DFT results

According to vdW-DF-cx, Sn3Si5 in I-42m has a calculated band gap of 0.00 eV.

At the AM05 level, a (010)-oriented surface of WP$_{2}$ (tungsten diphosphide) in Cmc2$_{1}$ (film 22.3 angstroms in thickness) shows a density of states within about 0.2 eV of the Fermi level of 0.301 states/eV per atom.

At the PBE0 level, the (11-20) surface of SnSi5 in P3m1 (6.0 Å film, hydrogen-capped) shows an electron affinity of 2.81 eV.

At the DFT (PBEsol) level, HgGeSe$_{2}$ in Pmn2$_{1}$ shows a volume of 23.4 Å³/atom.

According to DFT (PBE), the In$_{\mathrm{Sn}}$ defect in vacancy-ordered double perovskite rubidium hexabromostannate (1 of 4 replaced) has a substitution energy of 0.86 eV.

According to optB88-vdW, the V$_{\mathrm{Pt}}^{0}$ defect (site 2 of 5) in Pt$_{5}$S$_{4}$Se$_{6}$ in P1 (30-atom supercell) has a density of states within about 0.4 eV of the Fermi level of 0.328 states/eV per atom.

At the r2SCAN+SOC level, a (111)-oriented surface of Ag (silver) (film 21.1 angstroms in thickness) shows a work function of 4.38 eV. Experiment gives it a work function of 4.6 eV (fcc, (111) face, 300 K, UPS secondary electron cutoff).

According to r2SCAN+rVV10, the Te$_{\mathrm{I}}$ defect in orthorhombic thallium iodide (1 of 12 replaced) (remark: doubtful) has a net spin moment of the cell of 0.250 μB and a largest spin moment on one atom of 0.093 μB.

At the DFT (PBEsol) level, the (111) surface of C in Fd-3m (18.5 Å film, hydrogen-capped) shows a surface energy relative to the bulk and H2 molecules of -0.928 J/m².

According to MACE-MPA-0 (machine-learned potential), a (11-20)-oriented surface of Al$_{2}$SbP in R3m (film 8.2 angstroms in thickness) has a surface energy of 0.51 J/m2.

At the DFT (PBEsol) level, a (100)-oriented surface of TiNiGe$_{2}$ in Pmn2$_{1}$ (film 7.7 angstroms in thickness) shows a density of states within about 0.2 eV of the Fermi level of 0.584 states/eV per atom.

According to PET-MAD-S 1.6 (machine-learned potential), MgCuIn4S8 in F-43m has a transverse speed of sound in a polycrystal of 2.345 km/s and an elastic Debye temperature of 281.2 K.